Benchmark for LaAu2In4 (Pnma)

Band gap
- calculated, r²SCAN: 0.00 eV
- calculated, BEEF-vdW: 0.00 eV
- measured: 0 eV (a metal, no gap)

Volume
- calculated, BEEF-vdW: 24.91 Å³/atom
- calculated, r²SCAN: 23.46 Å³/atom
- measured: 22.74 Å³/atom (293 K, diffraction)